DFT results

TiReS₄ [P6̄m2], external pressure of 1 GPa | DFT-PBE | density of states within about 0.2 eV of the Fermi level: 0.723 states/eV per atom
BeCdSeS [Pmm2] | SevenNet-l3i5 (machine-learned potential) | energy of formation: -0.71 eV/atom
Li2CoCl4 [Cmmm] | MACE-MPA-0 (machine-learned potential) | volume: 19.7 Å³/atom
In2AsP [P-4m2], +1% uniaxial strain along [001] | PET-OMAD-S (machine-learned potential) | lowest optical phonon at the zone centre (negative if imaginary): 59.07 cm⁻¹
Zr₂GeSiO₈ [I4̄], under uniaxial strain of -1.2% in the [110] direction | HSE06@PBE | computed band gap: 6.04 eV
CuScO₂ (copper scandium oxide) [P4/mmm] | DFT-PBEsol | density: 5.701 g/cm³ | mean distance to the nearest neighbour: 2.023 Å | lattice constant a: 3.814 Å | lattice constant c: 2.814 Å
MnFeP₂Se₆, 2D sheet | DFT-PBE | mean distance to the nearest neighbour: 2.309 Å | height between the outermost atoms: 3.168 Å | lattice constant a: 6.222 Å | mean distance from the Se site to its 3 nearest neighbours: 2.463 Å
AgInOS [P3m1] | DFT-PBE | density: 5.549 g/cm³ | mean distance to the nearest neighbour: 2.338 Å | lattice constant a: 3.786 Å | lattice constant c: 6.525 Å | mean distance from the S site to its 4 nearest neighbours: 2.450 Å
ordered Sn₀.₅Si₀.₅C [P4̄m2], lattice parameters set to GeSiC₂ values | r2SCAN+rVV10 | computed smallest direct gap: 2.715 eV
NaCl-type hafnium(IV) carbide | DFT-PBE | Poisson's ratio (Hill average): 0.196 | longitudinal speed of sound in a polycrystal: 6.225 km/s | transverse speed of sound in a polycrystal: 3.827 km/s | elastic Debye temperature: 539.7 K; vs measured: Poisson's ratio = 0.16, Debye temperature = 549 K (NaCl type, calorimetric)
Ca₃SSe₂ [P6̄m2] | DFT-PBE | elastic constant C33: 109.8 GPa | elastic constant C44: 26.51 GPa
SnSe, sheet, +2.4% biaxial strain in its plane | DFT-PBE (remark: without LO-TO splitting) | top optical phonon: 199 cm-1
Fe2Pt3Ni3 [Cmmm], -3% uniaxial strain along [010] | DFT-PBE | net moment: 1.20 μB/atom
ordered Mg₀.₅Zn₀.₅O [P4̄m2] | DFT-PBEsol | lattice constant a: 3.252 Å | lattice constant c: 4.482 Å | density: 4.264 g/cm³ | mean distance to the nearest neighbour: 1.971 Å
ZrNb4C2N3 [R3m] | PET-MAD-S 1.6 (machine-learned potential) | volume: 11.4 Å³/atom
Zr₂VN₃ [P3̄m1] | DFT-PBE (remark: doubtful) | energy of formation: -1.45 eV/atom
PbSiAs2 [R3m] | DFT-PBEsol | energy of formation: 0.27 eV/atom
CrMnS2 [Imm2] | MACE-MPA-0 (machine-learned potential) | lowest optical phonon at the zone centre (negative if imaginary): 87.25 cm⁻¹
Ge2CO2 [I-4m2] | PBE+D3(BJ) | volume: 12.3 Å³/atom
CuGaW₂O₈ [P2], under uniaxial strain of -3.6% in the [001] direction | DFT (r2SCAN) (remark: doubtful) | energy relative to the unstrained cell: 10.16 meV/atom
SnBi2S6 [R3] | PBE+D3(BJ) | volume: 25.3 Å³/atom
La₃FeAl₂O₉ [Cmmm], under biaxial strain of +1.5% in the (001) plane | DFT-PBEsol | computed band gap: 0.00 eV
ScAlO3 [Cm] | MACE-MPA-0+D3(BJ) (machine-learned potential) | lowest optical phonon at the zone centre (negative if imaginary): 147.4 cm⁻¹
rocksalt germanium(II) sulfide | PET-MAD-S 1.6 (machine-learned potential) | longitudinal speed of sound in a polycrystal: 4.900 km/s | transverse speed of sound in a polycrystal: 2.883 km/s | elastic Debye temperature: 351.1 K